1. Au1 In1 Zr1 in F$\bar{4}$3m, cadmium substitutional on indium, 1 in 8: MGGAC (remark: doubtful: the moment doesn't fit the electron count, so bands are partly filled on this k-mesh) computed widest gap near the Fermi level 0.273 eV, computed gap between filled and empty levels 0.000 eV
2. In6N4PAs in P3m1: PBE0 (remark: doubtful) computed widest gap near the Fermi level 0.206 eV, computed gap between filled and empty levels 0.206 eV
3. BaAg2SiSe2Te2 in C2, Cl substituting for Se, 1 in 8: optB88-vdW computed widest gap near the Fermi level 0.662 eV, computed gap between filled and empty levels 0.000 eV
4. In2AlAs3 in P63mc, Cd substituting for In (site 1 of 2), 1 in 16: HSE06 (remark: doubtful) computed widest gap near the Fermi level 0.852 eV, net spin moment of the cell 0.000 μB, largest spin moment on one atom 0.000 μB
5. scheelite-type YVO4 in I41/a, Ge substituting for V, 1 in 4: DD-r2SCANH computed widest gap near the Fermi level 4.023 eV, computed gap between filled and empty levels 0.000 eV, net spin moment of the cell 1 μB, largest spin moment on one atom 0.172 μB [observed: undoped YVO4 (I41/amd): band gap 3.78 eV (optical absorption)]
6. Li$_2$O (lithium oxide) in Fm$\bar{3}$m, silicon substitutional on oxygen, 1 in 16: r2SCAN computed widest gap near the Fermi level 2.048 eV, computed gap between filled and empty levels 0.000 eV [observed: undoped Li2O (Fm-3m): band gap 8.0 eV]
7. Ag1 F6 Ru1 in P$\bar{3}$1c, oxygen substitutional on fluorine, 8.33% O: HSE06 (remark: doubtful) computed widest gap near the Fermi level 1.951 eV
8. In1 Si1 Te3 in P$\bar{3}$1m, rhodium substitutional on indium, 1 in 6: HSE06 computed widest gap near the Fermi level 1.044 eV, computed gap between filled and empty levels 1.044 eV